DFT results

Q: What does BLYP give for the (112̄0) facet of AlCoLa₂O₆ in R3̄ (8.0 Å thick film) (remark: doubtful: it includes the strain energy of another functional's geometry)?
A: The surface energy per unit area is 1.11 J/m^2.

Q: What does DFT (r2SCAN) give for ZrAgCu₂LiSe₄ in P4̄2m?
A: The ΔEf is -0.85 eV atom⁻¹.

Task: estimate the DFT (r2SCAN) result for neutral V_C in Y₂CS in R3̄m (28 atoms per supercell, pure elements as reference).
Answer: energy of formation 1.24 eV

Task: estimate the PBEsol+SOC result for a (10-10) film of CoSn (about 10 Å thick).
Answer: DOS near EF (about ±0.2 eV) 1.108 states/eV per atom

Task: estimate the GAM result for neutral Oᵢ in W₆Ta₅Ti in C2/m (24 atoms per supercell, pure elements as reference) (remark: doubtful: it includes the strain energy of another functional's geometry).
Answer: energy of formation -1.20 eV

Task: estimate the HISS result for neutral As_Sb in In₄PAsSb₂ in I4̄2m (32 atoms per supercell).
Answer: calculated largest energy gap near the Fermi level 0.562 eV and calculated electronic gap between occupied and empty levels 0.562 eV

Task: estimate the DFT (r2SCAN) result for a neutral Ti vacancy (site 3 of 3) in Ti5Ru2C3 in R-3m (40-atom cell).
Answer: DOS near EF (about ±0.4 eV) 0.489 states/eV per atom

Task: estimate the DFT (r2SCAN) result for Mg_Zn (site 2 of 2) in BiZn₃Pd₁₂ in P4/mmm (substituted fraction x = 1/6).
Answer: ΔE_sub -0.60 eV

Task: estimate the hybrid DFT (HSE06) result for neutral Taᵢ in TaVCSi in P3̄m1 (32 atoms per supercell, pure elements as reference) (remark: doubtful: it includes the strain energy of another functional's geometry).
Answer: energy of formation 2.84 eV

Task: estimate the DFT (PBEsol) result for the (112̄0) facet of Ge₅S₂Se₂Te in R3m (7.8 Å thick film).
Answer: IP 4.84 eV

Q: What does r²SCAN+SOC give for Ca_Sr (site 2 of 2) in Al₃ZnSr₂ in Cm (substituted fraction x = 1/8) (remark: doubtful: it includes the strain energy of another functional's geometry)?
A: The ΔE_sub is -0.07 eV.

Task: estimate the hybrid DFT (HSE06) result for SnPdBa in P2₁3.
Answer: calculated bandgap 0.00 eV

Q: What does DFT (PBEsol) give for neutral Hᵢ in cristobalite-type GeO₂ in P4₁2₁2 (O-rich limit, 24-atom supercell)?
A: The energy of formation is 1.07 eV.

Task: estimate the WC result for kappa-carbide AlCo₃C.
Answer: DOS near EF (about ±0.4 eV) 0.714 states/eV per atom

Q: What does hybrid DFT (HSE06) give for the (112̄0) facet of BeK₄P₂ in R3̄m (13.8 Å thick film)?
A: The calculated minimum vertical band gap is 1.052 eV.

Q: What does PBEsol+D3(BJ) give for a (11-20) film of In4P3As (about 10 Å thick ({110} on the underlying cubic axes), with Sb for the outermost As)?
A: The IP is 4.96 eV.

Experimentally, BaN6 (P21/m) has a = 5.448, b = 4.399, c = 9.613 Å (single crystal, single-crystal X-ray diffraction, on the paper's own axes).
Task: estimate the hybrid DFT (HSE06) result for BaN₆ in P2₁/m.
Answer: lattice parameter a 5.476 Å, unit cell dimension b 4.403 Å and lattice parameter c 9.701 Å

Q: What does DFT (LDA) give for the (110) surface of thortveitite-type Sc2Ge2O7 in C2/m (15.4 Å film) (remark: doubtful: it includes the strain energy of another functional's geometry)?
A: The surface energy per unit area is 1.14 J/m^2.

Task: estimate the AM05 result for SrAg4Zn in P-6m2.
Answer: DOS near EF (about ±0.4 eV) 0.404 states/eV per atom

Task: estimate the hybrid DFT (HSE06) result for the (1 1 0) facet of CrMo₄Nb in P4/mmm (8.8 Å thick film).
Answer: workfunction 4.67 eV

Q: What does r²SCAN+rVV10 give for Si_Al in AlFeLa₂O₆ in C2/m (substituted fraction x = 1/4) (remark: not the ground state)?
A: The net μ_spin per cell is 19 μB and the largest single-site spin moment (m_max) is 3.986 μB.

Task: estimate the DFT (r2SCAN) result for Sc_Ta in TaSi₂ in P3₂12 (substituted fraction x = 1/9).
Answer: DOS near EF (about ±0.4 eV) 0.256 states/eV per atom

Task: estimate the rev-vdW-DF2 result for neutral V_Cd (next to 2 Cl and 4 O) in Cd₅B₃O₉Cl in Cm (36 atoms per supercell).
Answer: calculated largest energy gap near the Fermi level 2.133 eV and calculated electronic gap between occupied and empty levels 0.000 eV

Q: What does DD-RSH-CAM give for neutral Hᵢ in zeta-V₂O₅ in C2/m (42 atoms per supercell)?
A: The calculated electronic gap between occupied and empty levels is 3.785 eV, the net μ_spin per cell is 1 μB and the largest single-site spin moment (m_max) is 0.820 μB.

Q: What does HISS give for Nb_Fe (next to 4 Al and 4 Fe) in AlFe₃ in Fm3̄m (substituted fraction x = 1/24)?
A: The DOS near EF (about ±0.4 eV) is 0.222 states/eV per atom, the DOS spin polarization near EF is -10.49 %, the net μ_spin per cell is 59.84 μB and the largest single-site spin moment (m_max) is 3.159 μB.

Task: estimate the DFT (r2SCAN) result for neutral Oᵢ in TiZr₂GeO₈ in I4̄ (24 atoms per supercell).
Answer: calculated largest energy gap near the Fermi level 3.472 eV and calculated electronic gap between occupied and empty levels 3.472 eV

Q: What does DFT (r2SCAN) give for a neutral Mo vacancy (site 1 of 2) in Ti2SiMoC4 in P3m1 (48-atom cell)?
A: The DOS near EF (about ±0.4 eV) is 0.309 states/eV per atom.

Q: What does hybrid DFT (HSE06) give for Cd_Ti in Ti₂MgO₄ in I4₁/amd (substituted fraction x = 1/8) (remark: doubtful: the cell isn't fully relaxed)?
A: The ΔE_sub is 3.64 eV.

Task: estimate the SevenNet-0 (machine-learned potential) result for CdPb₄Se₃Te₂ in C2/m.
Answer: cell volume per atom 30.6 Å³/atom

Q: What does r²SCAN+rVV10 give for WMnGa₂O₈ in Cmmm?
A: The net magnetization is 0.25 μB/atom.

Task: estimate the DFT (LDA) result for the (0 0 1) facet of NiPt₆Mn₂ in Fmmm (11.6 Å thick film) (remark: not the ground state; doubtful: it includes the strain energy of another functional's geometry).
Answer: surface energy per unit area 2.58 J/m^2

Q: What does hybrid DFT (HSE06) give for AuAg₄MgCa in I4̄m2?
A: The cell volume per atom is 20.1 Å³/atom.